Computed values

Task: estimate the MACE-MPA-0 (machine-learned potential) result for hexagonal TiTa8AlC6 (P-6m2, No. 187) (under biaxial strain of +1.2% in the (0001) plane).
Answer: E_strain 5.692 meV/atom and mean in-plane stress (negative in compression) 5.784 GPa

Task: estimate the DFT (PBE) result for monoclinic Cs2PdI2F4 (C2/m, No. 12).
Answer: length of lattice vector a 10.87 Å, length of lattice vector b 7.371 Å, lattice constant c 8.819 Å, density 4.078 g/cm3, average nearest-neighbor distance 2.405 Å and interaxial angle β in the conventional cell 126.0 deg

Q: What does optB88-vdW give for trigonal TaSnSe4 (P-3m1, No. 164) (under biaxial strain of +1.5% in the (0001) plane)?
A: The density of states within about 0.2 eV of the Fermi energy is 0.428 states/eV per atom, the E_strain is 4.920 meV/atom and the mean in-plane stress (negative in compression) is 1.899 GPa.

Task: estimate the DFT (PBE) result for Pb3ZrTi2O9 (P4mm) (+1.2% biaxial strain in the (100) plane).
Answer: lattice constant c 14.30 Å, density 7.188 g/cm3, average nearest-neighbor distance 2.033 Å, min. O–1NN distance 1.736 Å, first-shell O bond distance (max.) 2.091 Å and out-of-plane strain normal to (100) -0.860 %

Task: estimate the DFT (PBEsol) result for Pt3Cd (Pm-3m).
Answer: volume per atom 15.8 Å3/atom

Task: estimate the DFT (PBEsol) result for Co3O4 (Fd-3m).
Answer: calculated VBM–CBM gap 0.17 eV

Q: What does GFN1-xTB (tight binding) give for diamond-cubic Ge (Fd-3m)?
A: The volume per atom is 24.4 Å3/atom.
In the lab, it shows a volume of 22.63 Å³/atom (diffraction).

Task: estimate the DFT-LDA result for a two-dimensional crystal of SnPt3S8.
Answer: calculated VBM–CBM gap 1.22 eV